DFT results

[DFT (r2SCAN)] YIn6P7S28 in #82: ρ = 2.96 g/cm3, formation energy with respect to competing phases = 33 meV per atom, energy of cohesion = 3.54 eV/atom
[DFT (r2SCAN)] CdZn(SCN)4 (zinc cadmium thiocyanate) in #2: magnetic moment per atom = 0.00 μB/atom
[DD-r²SCANH with spin-orbit coupling] Na2CdO2 in #139: DD-r2SCANH minimum direct gap minus fundamental gap = 0.16 eV
[r²SCAN+rVV10, for one domain at 0 K] BaMgSe2 in #36: magnitude of d_33 along [001] = 76.7 pC/N
[hybrid DFT (HSE06)] PtZrSe4 in #164: theoretical minimum direct band gap = 1.26 eV
[DFT (PBEsol)] CaMg2Pt in #62: magnetic moment per atom = 0.00 μB/atom
[DFT (r2SCAN)] NaBa2ReO6 in Fm-3m: compression modulus = 94 GPa
[r²SCAN+U] Li2CuCoO4 in #10: formation energy per atom = -1.51 eV/atom
[DFT (r2SCAN)] ThRh2Ge2 in I4/mmm: formation energy with respect to competing phases = 23 meV per atom, density of states at the Fermi energy = 0.64 per eV per atom
[DFT (r2SCAN)] dolomite-type MgCd(CO3)2 in #148: DOS effective mass of electrons m_de = 1.35 m_e, smallest principal value of the conduction-band effective mass tensor = 0.64 m_e, maximum directional electron effective mass = 6.26 m_e, splitting between the lowest and next conduction bands at the conduction band minimum = 1.55 eV, density of states effective mass of holes m_dh = 14.62 m_e, hole effective mass in the lightest direction = 2.47 m_e
[DFT (r2SCAN)] PtCu in #194: ρ = 15.75 g/cm3, density of states at the Fermi energy = 0.39 per eV per atom; vs experimental value: PtCu (rhombohedral mineral, R-3m): density = 15.63 g/cm³ (calculated from X-ray cell)
[DFT (r2SCAN)] Li5Sn2 in #166: cell volume per atom = 18.0 Å³/atom; vs experimental value: volume = 18.37 Å³/atom (diffraction)
[hybrid DFT (HSE06)] Na5CuOTe2 in #99: theoretical bandgap energy = 2.16 eV
[hybrid DFT (HSE06)] PbZn(BO3)2 in #148: formation energy per atom = -1.80 eV/atom
[DFT (r2SCAN)] LuRuB2 in #62: cell volume per atom = 11.9 Å³/atom; vs experimental value: volume = 11.93 Å³/atom (diffraction)
[DFT (r2SCAN)] LaHSe in #194: magnetic moment per atom = 0.00 μB/atom
[r²SCAN+rVV10] La2ThBe3Si3 in #193: magnetic moment per atom = 0.00 μB/atom
[isotropic Eliashberg theory in r²SCAN] LiRh6SiP3 in #187: isotropic Eliashberg T_c (r2SCAN) = 0.9 K
[hybrid DFT (HSE06)] Ga4GeSiTe2 in #82: theoretical minimum direct band gap = 1.38 eV
[DFT (PBEsol)] ScWC2 in #194: cell volume per atom = 10.9 Å³/atom
[DFT (r2SCAN)] CsUO3Cl in #12: ρ = 4.56 g/cm3, formation energy with respect to competing phases = 113 meV per atom, energy of cohesion = 5.48 eV/atom
[DFT (r2SCAN)] Ba2Nb3O7 in #123: magnetic moment per atom = 0.00 μB/atom
[hybrid DFT (HSE06)] TlInSeS in #194: theoretical minimum direct band gap = 1.51 eV
[DFT (r2SCAN)] Ru2AlSi in #225: electrical resistivity of a square nanowire 8 nm wide at 300 K (r2SCAN) = 14.5 μΩ cm
[DFT (r2SCAN)] LuGaSeS in #160: theoretical bandgap energy = 1.09 eV
[r²SCAN, from the Fermi surface] NbVAs in P-62m: average plasma frequency ω_p = 1.86 eV
[DFT (r2SCAN)] BaGe6 in #63: magnetic moment per atom = 0.00 μB/atom
[r²SCAN+rVV10] NaCuZnTe2 in #156: cell volume per atom = 24.4 Å³/atom
[Boltzmann equation in r²SCAN] half-Heusler TiIrAs in #216, temperature: 300: average lattice thermal conductivity at 300 K (r2SCAN) = 25.1 W m⁻¹ K⁻¹
[DFT (r2SCAN)] Ca2Pt2Ge in #15: formation energy per atom = -1.03 eV/atom
[DFT (r2SCAN)] TiBeP in P4/nmm: cell volume per atom = 12.1 Å³/atom
[hybrid DFT (HSE06)] PbUO4 (lead uranate) in #166: theoretical bandgap energy = 3.03 eV